Computed values

At the DFT-LDA level, ZB InAs (uniaxial [111] strain of +2%) shows a volume of 27.6 Å³/atom. In experiments on unstrained InAs (F-43m), the volume is 27.79 Å³/atom (diffraction). At the DFT (PBEsol) level, trigonal In3P2Sb (P3m1) (ε_biax = -1% in the (0001) plane) shows a theoretical band gap of 0.00 eV. At the DFT (PBE) level, CsSnIBr2 perovskite (P4/mmm) (uniaxial [110] strain of +1%) shows a volume of 44.2 Å³/atom. At the PET-MAD-S 1.6 (machine-learned potential) level, trigonal ordered In0.5Ga0.5Sb (P3m1) shows a volume of 32.0 Å³/atom. According to TPSS, tetragonal ordered PbS0.5Se0.5 (P4/mmm) (uniaxial [001] strain of +1%) has a lowest optical phonon at the zone centre (negative if imaginary) of -29.71 cm⁻¹. At the DFT-LDA level, monoclinic MgMnSeTe (Pm) shows a magnetic moment of 0.00 μB/atom. At the DFT-LDA level, tetragonal KTl2AsO4 (I-42m) shows a lowest optical phonon at the zone centre (negative if imaginary) of 50.83 cm⁻¹. At the SevenNet-0 (machine-learned potential) level, monoclinic ordered In0.6Al0.4As (Cm) (ε_biax = +0.75% in the (001) plane) shows an energy relative to the unstrained cell of 0.747 meV/atom and a mean in-plane stress, positive in tension of 0.588 GPa. According to DFT (PBE), trigonal PbZnSSe (P3m1) has an electron effective mass of 0.42 m_e. According to DFT (r2SCAN), rhombohedral TiZr2Ge (R-3m) (remark: not the ground state) has a magnetic moment of 0.00 μB/atom. At the DFT (PBE) level, BaVO2S (Pmm2) shows a theoretical band gap of 0.00 eV. At the DFT (PBEsol) level, orthorhombic CSi3O8 (Cmmm) shows a formation energy of -1.91 eV/atom. At the DFT (PBEsol) level, trigonal Sn2GeSeTe2 (P-3m1) (ε_biax = +0.8% in the (0001) plane) (remark: doubtful) shows an energy relative to the unstrained cell of 0.552 meV/atom. According to DFT (PBE), cubic Mn3ZnN (Pm-3m) (remark: not the ground state) has a volume of 10.8 Å³/atom. Experimentally, it has a volume of 11.88 Å³/atom (diffraction). According to DFT (r2SCAN), hexagonal ScIrSb (P-62m) has a theoretical band gap of 0.00 eV. According to DFT (PBEsol), hexagonal Au2AlBC2 (P-6m2) has a density of states within about 0.2 eV of the Fermi level of 0.268 states/eV per atom.